Calculations on tetragonal RbCl$_{3}$ (I4/mmm, no. 139) with PET-MAD-S 1.6 (machine-learned potential) (remark: doubtful: it relaxed to a cell whose proportions differ from the given one's by over 8%) yield a formation enthalpy of -0.8 eV atom⁻¹. With DFT (PBEsol), we obtain for CoAg2Cu (Ama2) (-1% uniaxial strain along [010]) a volume per atom of 14 Å3/atom. With DFT (r2SCAN), we obtain for orthorhombic CrB (Cmcm, no. 63) a unit-cell parameter a of 2.904 Å, a unit cell dimension b of 7.794 Å, a lattice constant c of 2.901 Å, a density of 6.352 g/cm^3, a mean nearest-neighbor separation of 1.958 Å and a distance from boron to the closest atom in its first coordination shell of 1.770 Å. Experimentally, it has a = 2.96, b = 7.81, c = 2.94 Å (diffraction, on the paper's own axes) and a density of 6.2 g/cm³ (single crystal). With MACE-MPA-0 (machine-learned potential), we obtain for tetragonal YScO$_{3}$ (I4/mcm, no. 140) a lowest zone-center optical phonon frequency (negative if imaginary) of -245.3 cm^-1. With DFT (PBEsol), we obtain for SnGe3 (P63mc) (-1% biaxial strain in the (0001) plane) a lowest zone-center optical phonon frequency (negative if imaginary) of 37.29 cm^-1. With DFT (PBEsol), we obtain for rutile WO$_{2}$ (P4$_{2}$/mnm, no. 136) a lowest zone-center optical phonon frequency (negative if imaginary) of 135.5 cm^-1. With DFT (PBE), we obtain for hexagonal Y$_{2}$SeTe$_{2}$ (P-6m2, no. 187) a Θ$_{D}$ (elastic) of 171.7 K. With MACE-MPA-0 (machine-learned potential), we obtain for Sr3HfRuO7 (I4mm) a lowest zone-center optical phonon frequency (negative if imaginary) of 51.85 cm^-1. Calculations on tetragonal LuScO$_{2}$Br$_{2}$ (P4mm, no. 99) ((001) biaxial strain, ε = -3.6%) with PBE+D3(BJ) yield a volume per atom of 18 Å3/atom. Calculations on CdHgPBr (Pmm2) with WC yield a computed E$_{g}$^dir of 1.053 eV. With DFT (LDA), we obtain for rhombohedral SrCaTe$_{2}$ (R-3m, no. 166) a volume per atom of 32 Å3/atom. Calculations on a two-dimensional crystal of NiPS$_{4}$ with DFT (LDA) yield a formation enthalpy of -0.3 eV atom⁻¹. Calculations on BiAlCo2 (#4) (+0.5% [010] uniaxial strain) with PET-MAD-S 1.6 (machine-learned potential) yield a volume per atom of 15 Å3/atom. Calculations on orthorhombic In$_{3}$PAs$_{2}$ (Imm2, no. 44) with GFN1-xTB (tight binding) (remark: without LO-TO splitting) yield a maximum zone-center phonon frequency (no LO-TO splitting) of 326 cm^-1. Calculations on CuGeO2 (P4/nmm) with DFT (PBE) yield a density of 4.772 g/cm^3, a mean nearest-neighbor separation of 2.041 Å, a unit-cell parameter a of 3.778 Å, a lattice constant c of 8.202 Å and an average of the 4 shortest interatomic distances from the Cu site of 1.956 Å. With SevenNet-0 (machine-learned potential), we obtain for CoPt3Ni4Si8 (Cm) (-0.5% uniaxial strain along [001]) an E$_{strained}$ − E$_{unstrained}$ of 0.089 meV atom⁻¹ and a longitudinal stress in uniaxial tension (+) or compression (−) of -0.411 GPa.